First-principles data

| Crystal | Symmetry | System | experiment | Method | Remark | Result |
|---|---|---|---|---|---|---|
| hexagonal CaGaAsO | P6$_3$mc | shear strain of +0.75% between the [0001] and [1$\bar{1}$00] directions | - | r²SCAN | doubtful | CBM effective mass 0.29 m₀ |
| rutile manganese(IV) oxide | - | +1.5% (001) biaxial strain | unstrained MnO2 (rutile, P42/mnm): ordered moment = 2.34 μB (for Mn, neutron scattering) | TASK | - | largest atomic spin magnetic moment 2.969 μB |
| CrRh | Pmma | +5.4% shear strain between [010] and [001] | - | GGA-PBEsol | - | D(E) averaged from about 0.2 eV below to about 0.2 eV above E$_F$ 1.008 states/eV per atom; Fermi velocity averaged over the Fermi surface 3.421 10⁵ m/s; strain energy E$_s$ 13.82 meV per atom; shearing stress (τ) 6.430 GPa |
| rhombohedral BaZrN$_2$ (barium zirconium nitride) | R$\bar{3}$m | -0.8% (10$\bar{1}$0) biaxial strain | - | r²SCAN | - | cell volume per atom 15.7 Å³ per atom |
| monoclinic intermetallic La$_5$Sn$_4$ | C2/m | - | - | HSE | - | theoretical band gap 0.00 eV |
| monoclinic XeC$_2$O$_4$F$_2$ | C2/m | at p = 1.5 GPa | - | HSE06+BSE | - | lowest direct exciton binding energy 3.655 eV |
| AuTePSe | R3m | - | - | SCAN+rVV10 | - | cell volume per atom 25.7 Å³ per atom |
| orthorhombic MgCdCu$_2$O$_4$ (magnesium cadmium copper oxide) | Cmmm | - | - | vdW-DF-cx | - | D(E) averaged from about 0.2 eV below to about 0.2 eV above E$_F$ 0.388 states/eV per atom |